Computed values

cubic ZrBaO3, uniaxially strained by -2.4% along [111]
functional: revPBE
hole mass (harmonic mean over directions): 1.281 m_e
energy relative to the unstrained cell: 6.095 meV/atom
uniaxial stress, positive in tension: -5.421 GPa

HfTiSi (space group P6_3/mmc), +1.2% (0001) biaxial strain
functional: r2SCAN
remark: doubtful
density of states within about 0.2 eV of the Fermi level: 0.294 states/eV per atom

BePb4S4Se (space group Cm)
functional: PBEsol
mean electron mass: 0.27 m_e

ordered SnPb3Se2.5Te1.5 (space group Pm)
functional: HSE06@PBE
calculated smallest direct gap: 0.607 eV

PbZrO3 (space group Amm2), -2.4% uniaxial strain along [100], other dimensions held
functional: PBE
mean distance to the nearest neighbour: 2.091 Å
shortest distance from Pb to its first shell of neighbours: 2.363 Å
longest distance from Pb to its first shell of neighbours: 2.639 Å

CuAl (space group P4/mmm)
functional: SevenNet-l3i5 (machine-learned potential)
remark: doubtful: it relaxed to a cell whose proportions differ from the given one's by over 8%
volume: 13.4 Å³/atom
experiment: CuAl (C2/m): volume = 14.03 Å³/atom (diffraction)

AlGaCO (space group R3m), at 10 GPa
functional: PBE
calculated band gap: 0.00 eV

ordered CuAl0.5Ga0.5O2 (space group Imm2), +1% (001) biaxial strain
functional: PBEsol
energy relative to the unstrained cell: 2.596 meV/atom
mean in-plane stress, positive in tension: 4.201 GPa

AuCu2 (space group P-3m1), -3% uniaxial strain along [0001], other dimensions held
functional: revPBE
remark: without LO-TO splitting
top optical phonon: 239 cm-1

Ga5N2P2As (space group R3m), uniaxially strained by -1% along [0001]
functional: PBE
volume: 17.6 Å³/atom

ordered GaTe0.5Se0.25S0.25, sheet, biaxial strain ε_∥ = -2.4%
functional: SCAN
calculated band gap: 1.72 eV

ordered Tl2Ga0.5Al0.5Sb3 (space group Pm)
functional: PBE
volume: 35.9 Å³/atom